[DFT (PBEsol)] Ge6TeSe3S2 [P1]: average volume per atom = 21.9 A^3/atom
[DFT (PBEsol)] Ti2GeSiO8 [I-4]: average volume per atom = 9.1 A^3/atom
[DFT (r2SCAN)] TiZrMg2O6 [R3], +2.4% isotropic strain within the (11-20) plane: average volume per atom = 11.1 A^3/atom
[DFT (PBEsol)] TiIr7 [Fm-3m]: average volume per atom = 14.1 A^3/atom
[SevenNet-0 (machine-learned potential)] InCu4Co [F-43m], +1.6% isotropic strain within the (001) plane: average volume per atom = 13.6 A^3/atom
[SG4] TaCo2Si2 [I4/mmm], +1.2% isotropic strain within the (100) plane: average volume per atom = 12.6 A^3/atom
[hybrid DFT (HSE06)] Al2InB2As5 [P1], P1-type order, 50% pairs of dissimilar atoms: average volume per atom = 19.7 A^3/atom
[DFT (r2SCAN)] Hf2Cr3Fe [R-3m]: average volume per atom = 14.4 A^3/atom
[DFT (r2SCAN)] WC [P63/mmc]: average volume per atom = 10.5 A^3/atom; vs experimental value: WC (P-6m2): volume = 10.32 Å³/atom (diffraction)
[DFT (PBEsol)] dolomite (MgCaC2O6): average volume per atom = 10.6 A^3/atom; vs experimental value: volume = 10.67 Å³/atom (297 K, diffraction)
[PET-OMat-S (machine-learned potential)] Ti3Sn [Pm-3m]: average volume per atom = 18.0 A^3/atom
[DFT (r2SCAN)] Zn5Au2Pd [I4/mmm], 8 GPa: average volume per atom = 14.1 A^3/atom
[MACE-MPA-0 (machine-learned potential)] Mg2NbZr3C2 [P3m1], P3m1-type order, 17% pairs of dissimilar atoms: average volume per atom = 18.2 A^3/atom
[DFT (r2SCAN)] PdCs2S2 [Cmc21], -1.2% isotropic strain within the (100) plane: average volume per atom = 29.8 A^3/atom
[DFT (r2SCAN)] Cr4Ta5 [I4/mmm]: average volume per atom = 15.1 A^3/atom
[DFT (r2SCAN)] AuTa4 [Fmmm]: average volume per atom = 17.9 A^3/atom
[DFT-LDA] CuFe3 [Pm-3m]: average volume per atom = 10.4 A^3/atom
[r²SCAN+D3(BJ)] C4H7N3Te2 [P21/c] (remark: doubtful: the cells may differ in a second way, such as a distortion that only some of them made, so their differences needn't come from the stated change): average volume per atom = 13.3 A^3/atom
[PET-OMat-S (machine-learned potential)] Cu3MoTe4 [P-43m]: average volume per atom = 25.9 A^3/atom
[SCAN+rVV10] ZnFeBa2N [P4/mmm] (remark: not the ground state; doubtful): average volume per atom = 23.4 A^3/atom
[DFT (r2SCAN)] Al5Ni4Ta [P4/mmm], +1% isotropic strain within the (001) plane: average volume per atom = 12.8 A^3/atom
[SevenNet-l3i5 (machine-learned potential)] IrZnH6 [R-3] (remark: doubtful: it relaxed to a cell whose proportions differ from the given one's by over 8%): average volume per atom = 10.3 A^3/atom
[hybrid DFT (HSE06)] Fe2NbMg [Fm-3m]: average volume per atom = 16.1 A^3/atom
[SevenNet-l3i5 (machine-learned potential)] AlAg2BSe4 [I-4]: average volume per atom = 22.5 A^3/atom
[AM05] FeTiN [P4/nmm], parallel spin alignment: average volume per atom = 10.1 A^3/atom
[DFT (PBEsol)] La2SrTe2F4 [I4/mmm], under uniaxial strain of +2% in the [001] direction: average volume per atom = 20.6 A^3/atom
[DFT-LDA] Ni2In-type SrF2, 12 GPa: average volume per atom = 11.7 A^3/atom; vs experimental value: SrF2 (Fm-3m) at ambient pressure: volume = 15.54 Å³/atom (diffraction)
[PET-MAD-S 1.6 (machine-learned potential)] W6NbTa [P4/mmm], +3% isotropic strain within the (001) plane: average volume per atom = 17.0 A^3/atom
[SG4] CaLaGeSn [Amm2]: average volume per atom = 27.7 A^3/atom
[DFT (r2SCAN)] Rh3Cr [Pm-3m] (remark: doubtful): average volume per atom = 13.8 A^3/atom
[PET-OMAD-S (machine-learned potential)] Ge3Si2C [Cm]: average volume per atom = 17.4 A^3/atom
[r²SCAN+D4] 36H-SiC [P3m1]: average volume per atom = 10.3 A^3/atom; vs experimental value: volume = 10.33 Å³/atom (diffraction)